How well do first-principles methods describe Ce2Zn5Pb (Cmcm)?

Volume
- calculated, r2SCAN meta-GGA: 21.29 Å³/atom
- experiment: 21.64 Å³/atom (200 K, diffraction)